Within HSE06, rhombohedral MgMo2N4 (R-3m, #166) is found to have a calculated band gap of 1.67 eV.

pyrochlore gadolinium hafnate was studied in r2SCAN, where its calculated band gap equals 3.97 eV.

orthorhombic RaAc2O4 (Pnma, #62) was studied in HSE06, where its calculated band gap equals 4.51 eV.

trigonal Zn2BeSe3 (P3_1, #144) (start: r²SCAN) was studied in GW (G₀W₀@r²SCAN), where its calculated band gap equals 3.58 eV.

Within HSE06, hexagonal V6SiO8 (P6_3mc, #186) is found to have a calculated band gap of 2.77 eV.

Within HSE06, monoclinic TlIn5S8 (C2/m, #12) is found to have a calculated band gap of 2.60 eV.

Within HSE06, triclinic Ni2IrO5 (P-1, #2) is found to have a calculated band gap of 0.75 eV.

Within r2SCAN, orthorhombic YAg3PdO4 (Cmce, #64) is found to have a calculated band gap of 0.74 eV.

trigonal RhZn3Sb3 (P-3, #147) (treated as non-magnetic) was studied in r²SCAN+rVV10, where its calculated band gap equals 0.00 eV.

Within r²SCANh, tetragonal bismuth(III) oxide (P4_2, #77) is found to have a calculated band gap of 3.67 eV. Measurements on Bi2O3 (phase not stated) find a band gap of 2.8 eV (300 K, direct).

monoclinic Zn4CoMnGe3Te9 (Cm, #8) was studied in r2SCAN, where its calculated band gap equals 0.80 eV.

monoclinic Dy3SbO3 (C2/m, #12) was studied in r²SCANh (remark: 4f levels left out), where its calculated band gap equals 1.11 eV.

rhombohedral TlZn2AuO4 (R-3m, #166) was studied in HSE06, where its calculated band gap equals 0.50 eV.

Within r²SCANh, spinel Sn3N4 (Fd-3m) is found to have a calculated band gap of 1.69 eV. As measured, it has a band gap of 1.55 eV (γ, spinel).

Within r2SCAN, L12 Ni3Pd (Pm-3m, #221) is found to have a calculated band gap of 0.00 eV.

Within r²SCAN+U, Cu2Ni2O5 (P3m1) is found to have a calculated band gap of 0.00 eV.

Within r²SCAN+rVV10, ZrSe4 (P21) is found to have a calculated band gap of 0.37 eV.

trigonal Mg3IrO6 (P-31c, #163) was studied in HSE06, where its calculated band gap equals 1.59 eV.

Within r²SCAN+rVV10, orthorhombic FeGeS2 (Pnma, #62) is found to have a calculated band gap of 0.24 eV.

monoclinic CoMnF6 (C2/c, #15) was studied in r²SCAN+U, where its calculated band gap equals 1.13 eV.

orthorhombic Cr2CoGa (Pmma, #51) was studied in r2SCAN, where its calculated band gap equals 0.00 eV.

Within r2SCAN, monoclinic La3Si3Sb (P2/m, #10) is found to have a calculated band gap of 0.00 eV.

Within HSE06, DyVO4 (Cmc21) (remark: 4f levels left out) is found to have a calculated band gap of 3.32 eV. Experiment gives DyVO4 (I41/amd) an optical gap of 3.72 eV (roughly, at an unstated temperature, by diffuse reflectance, on a polycrystal).

Within HSE06, trigonal In13P11S3 (P3, #143) is found to have a calculated band gap of 1.09 eV.